Formula & Space group & System & Theory & Calculated smallest direct gap [eV] & measured \\
\hline
PbSnTe2 & R-3m & (11-20) surface, 4.5 Å film & GGA-PBEsol & 0.910 & - \\
SiO2 & C2221 & - & r²SCAN & 6.320 & SiO2 (P42/mnm): optical gap 8.75 eV (single crystal, 290 K, optical absorption threshold) \\